We ran HSE06 + spin-orbit coupling on mobile holes (h⁺) in AgMg$_{2}$GaTe$_{4}$ (I$\bar{4}$2m) and found that its 900 K Seebeck coefficient when doped to 1e+18 carriers per cubic centimeter is 656 μV/K, its 900 K Seebeck coefficient when doped to 1e+19 carriers per cubic centimeter is 459 μV/K, its 900 K Seebeck coefficient when doped to 1e+20 carriers per cubic centimeter is 267 μV/K and its 900 K Seebeck coefficient when doped to 1e+21 carriers per cubic centimeter is 105 μV/K. When CrReO$_{4}$ (C2/m) is calculated with r²SCAN+U (remark: without LO-TO splitting), the maximum zone-center phonon frequency (no LO-TO splitting) is 826 cm^-1. We ran r²SCAN and r²SCAN+rVV10 on CaLaAgTe$_{3}$ (P2$_{1}$/m) and found that its ω$_{LO}$,max is 214 cm^-1. When BaSrGa2Ge2 (P63/mmc) is calculated with r2SCAN meta-GGA, the plasma frequency is 3.2 eV, the v$_{F}$,rms is 0.52 ×10⁶ m/s, the logarithmic average phonon frequency ω$_{log}$ is 7.9 meV, the λ-weighted rms phonon frequency √⟨ω²⟩ is 9.6 meV, the Eliashberg function moment 2∫ω α²F(ω) dω is 100 meV² and the phonon energy at 50% of the integrated e-ph coupling strength λ is 6.8 meV. We ran HSE06 + spin-orbit coupling on electron carriers in CdC$_{6}$O$_{4}$Cl$_{2}$·3H$_{2}$O (C2/c) and found that its 600 K Seebeck coefficient when doped to 1e+18 carriers per cubic centimeter is -724 μV/K, its 600 K Seebeck coefficient when doped to 1e+19 carriers per cubic centimeter is -525 μV/K, its 600 K Seebeck coefficient when doped to 1e+20 carriers per cubic centimeter is -326 μV/K and its 600 K Seebeck coefficient when doped to 1e+21 carriers per cubic centimeter is -124 μV/K. When Ho$_{3}$SbO$_{3}$ (C2/m) is calculated with r2SCAN meta-GGA (remark: without LO-TO splitting), the maximum zone-center phonon frequency (no LO-TO splitting) is 558 cm^-1. We ran r²SCAN + spin-orbit coupling on mobile holes (h⁺) in ScH$_{3}$ (scandium trihydride) (Fm$\bar{3}$m) (remark: The undoped crystal's own electrons and holes change the coefficient by 10 μV/K or more up to 10²¹ per cm³ at 300 K, up to 10²¹ at 600 K and up to 10²¹ at 900 K, and the second set's often at heavier doping and lower temperature too. Those values, of which some even have their sign reversed, hang on the overlap, and on giving electrons and holes the same relaxation time. r2SCAN can close a real gap. HSE06 gives these bands no gap) and found that its 600 K Seebeck coefficient when doped to 1e+18 carriers per cubic centimeter is -9 μV/K, its 600 K Seebeck coefficient when doped to 1e+19 carriers per cubic centimeter is -9 μV/K, its 600 K Seebeck coefficient when doped to 1e+20 carriers per cubic centimeter is -8 μV/K and its 600 K Seebeck coefficient when doped to 1e+21 carriers per cubic centimeter is 3 μV/K. When CaB$_{12}$H$_{12}$ (calcium dodecahydro-closo-dodecaborate) (C2/c) is calculated with r2SCAN meta-GGA, the α$_{e}$ is 2.91, the e⁻ polaron binding energy is 74 meV, the polaron-renormalized electron effective mass is 1.3 mₑ and the averaged LO-phonon energy E$_{LO}$ is 24 meV. When BaNi$_{2}$V$_{2}$O$_{8}$ (barium nickel vanadate) (R$\bar{3}$) is calculated with r²SCAN+U, the maximum phonon frequency is 960 cm^-1, the maximum ω$_{LO}$(Γ) is 950 cm^-1, the average phonon frequency ⟨ω⟩ is 374 cm^-1, the Debye temperature from the mean phonon frequency is 717 K, the largest phonon band gap is 267 cm^-1 and the zero-point energy is 69.6 meV atom⁻¹. We ran r²SCAN+rVV10 on ZrSe2 (P63mc) and found that its shortest Zr–Se bond length is 2.69 Å. We ran r2SCAN meta-GGA on NiCu$_{2}$Zn (P4/mmm) (remark: without LO-TO splitting) and found that its maximum zone-center phonon frequency (no LO-TO splitting) is 261 cm^-1. We ran r²SCAN+U on Fe$_{2}$SiO$_{4}$ (iron orthosilicate) (R$\bar{3}$) and found that its shortest Si–O bond length is 1.65 Å and its shortest Fe–O bond length is 2.12 Å. When Cu$_{2}$BeSiSe$_{4}$ (I$\bar{4}$2m) is calculated with HSE06 + spin-orbit coupling, the intrinsic thermopower at 900 K is -269 μV/K. We ran r²SCAN + spin-orbit coupling on mobile holes (h⁺) in Ba$_{5}$Ta$_{2}$O$_{9}$(O$_{2}$) (C2/c) and found that its 600 K Seebeck coefficient when doped to 1e+18 carriers per cubic centimeter is 708 μV/K, its 600 K Seebeck coefficient when doped to 1e+19 carriers per cubic centimeter is 509 μV/K, its 600 K Seebeck coefficient when doped to 1e+20 carriers per cubic centimeter is 310 μV/K and its 600 K Seebeck coefficient when doped to 1e+21 carriers per cubic centimeter is 107 μV/K. As measured, WSe2 (P63/mmc) has a refractive index of 3.99 (at 1550 nm, in the basal plane, spectroscopic ellipsometry) and a refractive index of 4.5 (at 589 nm, only one index listed). When 3R-tungsten diselenide is calculated with r2SCAN meta-GGA, the refractive index for light polarized perpendicular to the c axis is 3.802 and the refractive index for light polarized along the c axis is 2.513. When holes in Na3NpO4(OH)2 (Fdd2) is calculated with r²SCAN + spin-orbit coupling (remark: The undoped crystal's own electrons and holes change the coefficient by 10 μV/K or more up to 10¹⁸ per cm³ at 900 K, and the second set's often at heavier doping and lower temperature too. Those values hang on the gap, and on giving electrons and holes the same relaxation time. r2SCAN usually makes a gap too narrow. HSE06 gives these bands a gap of 3.14 eV; The holes are so heavy that they may hop rather than move in bands, which the calculation assumes), the 300 K Seebeck coefficient when doped to 1e+18 carriers per cubic centimeter is 691 μV/K, the 300 K Seebeck coefficient when doped to 1e+19 carriers per cubic centimeter is 493 μV/K, the 300 K Seebeck coefficient when doped to 1e+20 carriers per cubic centimeter is 296 μV/K and the 300 K Seebeck coefficient when doped to 1e+21 carriers per cubic centimeter is 107 μV/K. When ilmenite-type zinc metasilicate (R$\bar{3}$) is calculated with r2SCAN meta-GGA, the square root of the c-axis mean-square displacement (MSD) of Zn at 298 K is 0.079 Å, the √⟨u_⊥c²⟩ of Zn at 298 K is 0.070 Å, the square root of the c-axis mean-square displacement (MSD) of Si at 298 K is 0.061 Å, the √⟨u_⊥c²⟩ of Si at 298 K is 0.054 Å, the square root of the c-axis mean-square displacement (MSD) of O at 298 K is 0.071 Å and the √⟨u_⊥c²⟩ of O at 298 K is 0.063 Å. When PtB (platinum monoboride) (P$\bar{3}$m1) is calculated with r2SCAN meta-GGA, the Drude plasma frequency in the a direction is 3.8 eV and the plasma energy along the c axis is 2.0 eV. We ran r²SCAN + spin-orbit coupling on electrons in BaGe2As2 (P42mc) (remark: The undoped crystal's own electrons and holes change the coefficient by 10 μV/K or more up to 10¹⁸ per cm³ at 600 K and up to 10¹⁹ at 900 K, and the second set's often at heavier doping and lower temperature too. Those values hang on the gap, and on giving electrons and holes the same relaxation time. r2SCAN usually makes a gap too narrow. HSE06 gives these bands a gap of 0.69 eV) and found that its 900 K Seebeck coefficient when doped to 1e+18 carriers per cubic centimeter is -74 μV/K, its 900 K Seebeck coefficient when doped to 1e+19 carriers per cubic centimeter is -314 μV/K, its 900 K Seebeck coefficient when doped to 1e+20 carriers per cubic centimeter is -244 μV/K and its 900 K Seebeck coefficient when doped to 1e+21 carriers per cubic centimeter is -86 μV/K. When Sr$_{3}$CdPtO$_{6}$ (R$\bar{3}$c) is calculated with r2SCAN meta-GGA, the root-mean-square displacement of Sr along one axis at 0 K is 0.039 Å, the root-mean-square displacement of Cd along one axis at 0 K is 0.037 Å, the root-mean-square displacement of Pt along one axis at 0 K is 0.025 Å and the root-mean-square displacement of O along one axis at 0 K is 0.057 Å. Measurements on MoN (phase not stated) find a formation enthalpy of -17 kcal/mol, or -0.369 eV/atom. We ran r2SCAN meta-GGA on MoN (molybdenum mononitride) (Pnma) and found that its E$_{f}$ is -0.52 eV/atom. When SrCu$_{2}$SiSe$_{4}$ (I222) is calculated with r2SCAN meta-GGA (remark: has imaginary modes), the high-frequency relative permittivity is 6.88, the refractive index is 2.62, the birefringence δ is 0.205, the electronic zero-frequency reflectivity R(0) is 0.201, the optical polarizability is 29.8 Å³ per formula unit and the ω$_{LO}$,max is 424 cm^-1. We ran r²SCAN + spin-orbit coupling on electron carriers in Sr$_{2}$NCl (strontium nitride chloride) (R$\bar{3}$m) and found that its peak thermoelectric power factor per relaxation time at 300 K is 11 ×10¹⁰ W/(m K² s), its peak thermoelectric power factor per relaxation time at 600 K is 31 ×10¹⁰ W/(m K² s) and its peak thermoelectric power factor per relaxation time at 900 K is 58 ×10¹⁰ W/(m K² s). We ran r²SCAN+rVV10 on MnPS$_{4}$ (C2/m) (T = 300 K) (remark: metallic, and in good metals electrons carry most of the heat; the lattice part leaves out scattering by electrons, so may be too high) and found that its grain-interior phonon thermal conductivity parallel to a at 100 nm grain size is 4.8 W/mK, its lattice thermal conductivity along the b axis within a single 100 nm grain is 17 W/mK and its lattice thermal conductivity along the c axis within a single 100 nm grain is 21 W/mK. When electron carriers in Ca$_{2}$SnO$_{4}$ (calcium orthostannate) (Pbam) is calculated with PBEsol on HSE06 bands, the conductivity effective mass m*$_{a}$ (300 K) is 0.43 mₑ, the transport effective mass along the b axis at 300 K is 0.45 mₑ and the m*$_{cond}$ (∥ c, 300 K) is 0.32 mₑ. We ran r²SCAN+rVV10 on SrIn$_{2}$Se$_{4}$ (Cccm) and found that its root-mean-square displacement of Sr along one axis at 0 K is 0.048 Å, its root-mean-square displacement of In along one axis at 0 K is 0.042 Å and its root-mean-square displacement of Se along one axis at 0 K is 0.046 Å. We ran r2SCAN meta-GGA on LaS$_{2}$ (lanthanum disulfide) (Pnma) and found that its maximum phonon frequency is 447 cm^-1, its maximum ω$_{LO}$(Γ) is 447 cm^-1, its average phonon frequency ⟨ω⟩ is 187 cm^-1, its Debye temperature from the mean phonon frequency is 360 K, its largest phonon band gap is 134 cm^-1 and its zero-point energy is 34.9 meV atom⁻¹. When Bi$_{2}$Te$_{3}$ (bismuth telluride) (Fmm2) is calculated with r²SCAN + spin-orbit coupling (remark: The undoped crystal's own electrons and holes change the coefficient by 10 μV/K or more up to 10¹⁹ per cm³ at 300 K, up to 10²⁰ at 600 K and up to 10²⁰ at 900 K, and the second set's often at heavier doping and lower temperature too. Those values, of which some even have their sign reversed, hang on the gap, and on giving electrons and holes the same relaxation time. r2SCAN usually makes a gap too narrow. HSE06 gives these bands a gap of 0.18 eV), the intrinsic thermopower at 300 K is -114 μV/K, the intrinsic thermopower at 600 K is -57 μV/K and the intrinsic thermopower at 900 K is -37 μV/K. We ran r2SCAN meta-GGA on ZnCrN2 (Pna21) (at 300 K) and found that its third-order force as a percentage of the second-order force for classical thermal displacements is 18, its percent 4-phonon contribution to τ⁻¹ of heat-carrying phonons is 6 and its percentage contribution of tunneling to thermal conductivity is 1. We ran r2SCAN meta-GGA on Ba$_{2}$Cu$_{2}$SeSF$_{2}$ (P4mm) and found that its maximum phonon frequency is 365 cm^-1, its maximum ω$_{LO}$(Γ) is 365 cm^-1, its average phonon frequency ⟨ω⟩ is 148 cm^-1, its Debye temperature from the mean phonon frequency is 283 K, its largest phonon band gap is 21 cm^-1 and its zero-point energy is 27.4 meV atom⁻¹. When electron carriers in Cu$_{2}$ZrTeSeS (C2/m) is calculated with r²SCAN + spin-orbit coupling (remark: The undoped crystal's own electrons and holes change the coefficient by 10 μV/K or more up to 10¹⁸ per cm³ at 300 K, up to 10¹⁹ at 600 K and up to 10²⁰ at 900 K, and the second set's often at heavier doping and lower temperature too. Those values, of which some even have their sign reversed, hang on the gap, and on giving electrons and holes the same relaxation time. r2SCAN usually makes a gap too narrow. HSE06 gives these bands a gap of 0.70 eV), the peak thermoelectric power factor per relaxation time at 300 K is 5.5 ×10¹⁰ W/(m K² s), the peak thermoelectric power factor per relaxation time at 600 K is 14 ×10¹⁰ W/(m K² s) and the peak thermoelectric power factor per relaxation time at 900 K is 18 ×10¹⁰ W/(m K² s). Experimentally, Bi4Ti3O12 (phase not stated) has a refractive index of 2.59 (single crystal). We ran r2SCAN meta-GGA on Bi$_{4}$Ti$_{3}$O$_{12}$ (bismuth titanate) (Aea2) (remark: has imaginary modes) and found that its high-frequency relative permittivity is 6.23, its refractive index is 2.50, its birefringence δ is 0.102, its electronic zero-frequency reflectivity R(0) is 0.183, its optical polarizability is 37.2 Å³ per formula unit and its ω$_{LO}$,max is 847 cm^-1.